Calculated properties

DFT-PBEsol predicts that Mg2CdZn3O6 in R3 (+1.2% uniaxial strain along [0001]) has a theoretical VBM–CBM gap of 1.17 eV.

PET-MAD-S 1.6 (machine-learned potential) predicts that AlSb in F-43m, no. 216 ((110) biaxial strain, ε = +1.5%) has an average volume per atom of 30.2 Å3/atom. Experimentally, unstrained AlSb (F-43m) has a volume of 28.86 Å³/atom (diffraction).